First-principles data

Crystal  Space group  System  Method  Volume [Å³ per atom]  experiment
orthorhombic tridymite (O2Si)  C222_1  ε_[100] = -0.75%, uniaxial  GGA-PBE  15.5  unstrained O2Si (C2221): volume 15.08 Å³/atom (diffraction)
AlC2SiTa4  Pm  P = 20 GPa  GGA-PBEsol  12.7  -